Computed values

bismuth triselenide (space group P2<sub>1</sub>2<sub>1</sub>2<sub>1</sub>) was studied in r2SCAN+rVV10, where its calculated density equals 7.42 g/cm^3, its energy relative to competing phases equals 61 meV atom⁻¹ and its cohesive energy E<sub>c</sub> equals 3.02 eV per atom. Experimentally, Bi2Se3 (R-3m) has a cohesive energy of 2.62 eV per atom (heats of formation). Experimentally, Bi2Se3 (trigonal, R-3m) has a density of 7.4 g/cm³. Within DFT-HSE06, HfO2 (space group P4/nmm) is found to have a calculated minimum direct band gap of 4.66 eV. As measured, HfO2 (monoclinic, P21/c) has a smallest direct gap of 5.61 eV (powder, 300 K, diffuse reflectance).